PET-OMat-S (machine-learned potential) run on ScInO3 (P63/mmc) finished: softest optical mode frequency at q = 0 (negative if unstable) = 68.76 cm⁻¹
PET-OMat-S (machine-learned potential) run on SiO2 (P6222), (10-10) biaxial strain, ε = -2.4% finished: cell volume per atom = 13.7 Å³/atom [experiment: unstrained SiO2 (P6222): volume 13.23 Å³/atom (diffraction)]
GW (G0W0@PBE) run on 2H-Si0.5Ge0.5, (0001) biaxial strain, ε = -0.8% finished: calculated band gap = 0.86 eV [experiment: Si0.5Ge0.5 (alloy, amorphous): optical gap 1.45 eV (film, hydrogenated a-Si,Ge:H, about 50 at.% Ge, glow discharge, Tauc plot)]
PBE+U run on FeCuRb2F6 (I4/mmm) finished: net spin moment = 0.00 Bohr magnetons per atom
LDA run on TaLi7As4 (C2/c) finished: calculated minimum direct band gap = 1.753 eV
PBE run on InSn (C2/m) finished: density of states within about 0.2 eV of the Fermi energy = 0.470 states/eV per atom, Fermi velocity averaged over the Fermi surface = 13.18 10⁵ m/s
PBE run on Sn2ScAuO6 (Pmm2), under an applied pressure of 5 GPa finished: direction-averaged hole mass mh (harmonic mean) = 1.952 mₑ
PET-OMat-S (machine-learned potential) run on Sc2Cu2S3Se (C2) finished: E_f = -1.11 eV per atom
GFN1-xTB (tight binding) run on Ti8CN3 (C222), under an applied pressure of 12 GPa finished: cell volume per atom = 11.7 Å³/atom
r2SCAN run on Zn3Mg5S4Se4 (Cm) finished: E_f = -1.29 eV per atom
PBEsol run on ZrNb3Al2C2 (P3m1), at 3 GPa finished: cell volume per atom = 14.6 Å³/atom
Stillinger-Weber (force field) run on Zn4S2SeTe (P3m1) finished: compression modulus = 95 GPa
WC run on hcp Ge finished: density of states within about 0.2 eV of the Fermi energy = 0.423 states/eV per atom
PBE run on PdCoGe2 (Pmm2) finished: net spin moment = 0.07 Bohr magnetons per atom
CHGNet 0.3.0 (machine-learned potential) run on AlMg3 (Pm-3m) finished: GH = 10.02 GPa, E_Hill = 27.91 GPa, c11 = 53.37 GPa, c12 = 38.21 GPa, c44 = 12.08 GPa, Poisson's ratio (Hill) = 0.393
PBEsol run on Cu3Au-type Pt3Mn, non-spin-polarized finished: lattice parameter a = 3.823 Å, theoretical density = 19.02 g/cc, mean nearest-neighbour (NN) spacing = 2.703 Å [experiment: Pt3Mn (cP4, Pm-3m): a = 3.9 Å]
GFN1-xTB (tight binding) run on GaAl5P6 (P31m) finished: cell volume per atom = 21.6 Å³/atom
PBEsol run on Co3NbLi4O8 (R-3m) finished: net spin moment = 0.62 Bohr magnetons per atom
PBE run on ScP2 (P6/mmm) finished: density of states within about 0.2 eV of the Fermi energy = 0.479 states/eV per atom, Fermi velocity averaged over the Fermi surface = 8.150 10⁵ m/s
PBE0@PBE run on aphthitalite (NaK3S2O8), under an applied pressure of 5 GPa finished: calculated minimum direct band gap = 8.976 eV
LDA run on NiPtMnFe3 (P3m1) finished: density of states within about 0.2 eV of the Fermi energy = 1.210 states/eV per atom, maximum local spin moment = 2.325 μ_B
WC run on ferroelectric NbLiO3 (R3c) finished: calculated band gap = 3.27 eV [experiment: band gap 4.0 eV (trigonal)]
LDA run on LiRh (P-6m2), -3% biaxial strain in the (0001) plane finished: calculated band gap = 0.00 eV [experiment: unstrained LiRh (P-6m2): band gap 0 eV (a metal, no gap)]
PBEsol run on WNbO4 (Cmmm), -1.6% [100] uniaxial strain finished: cell volume per atom = 11.2 Å³/atom
Stillinger-Weber (force field) run on CdHgSTe (P3m1) finished: cell volume per atom = 29.0 Å³/atom
PBEsol run on NbTiSr2O6 (P4/mmm) finished: E_f = -3.14 eV per atom
EAM (force field) run on fluorite-type CuAl2 (Fm-3m), (001) biaxial strain, ε = -3% (remark: without LO-TO splitting) finished: highest phonon wavenumber at q = 0 (without LO–TO splitting) = 364 cm⁻¹
PBE run on ordered GeS0.6Se0.4 (Imm2) finished: cell volume per atom = 21.7 Å³/atom
PBEsol run on Fe5CuSe6 (P-3m1) finished: net spin moment = 0.40 Bohr magnetons per atom
PBEsol run on HfTi2CN2 (Immm), (100) biaxial strain, ε = -2.4% finished: d_max from N to its first coordination shell = 2.180 Å, relative change in the (100) interplanar spacing = 1.404 %
MEAM (force field) run on NiPd (P-3m1), (0001) biaxial strain, ε = -1% finished: strain energy Es = 3.155 meV/atom, ⟨σ∥⟩ (tension positive) = -3.976 GPa
PET-OMAD-S+D3(BJ) (machine-learned potential) run on Bi2O3 (Fd-3m), (111) biaxial strain, ε = +0.5% finished: cell volume per atom = 16.6 Å³/atom [experiment: unstrained Bi2O3 (P-421c): volume 16.88 Å³/atom (diffraction)]